[rVV10] C30H12O4 (space group P-1): cell volume per atom = 9.5 Å³/atom [experiment: volume 9.64 Å³/atom (100 K, diffraction)]
[hybrid DFT (HSE06)] wurtzite-stannite copper zinc tin sulphide, under 12 GPa pressure: calculated smallest valence-to-conduction band gap at the same k-point = 1.732 eV, median optical transition energy = 7.006 eV
[rVV10] C15H10O2 (space group P-1, #2), under 0.5 GPa pressure (remark: doubtful: the cell isn't fully relaxed): lowest zone-center optical phonon frequency (negative if imaginary) = 37.34 cm^-1
[DFT (r2SCAN)] CsRbNbCl4Br2 (space group I-4m2), -3% uniaxial strain along [001]: cell volume per atom = 31.0 Å³/atom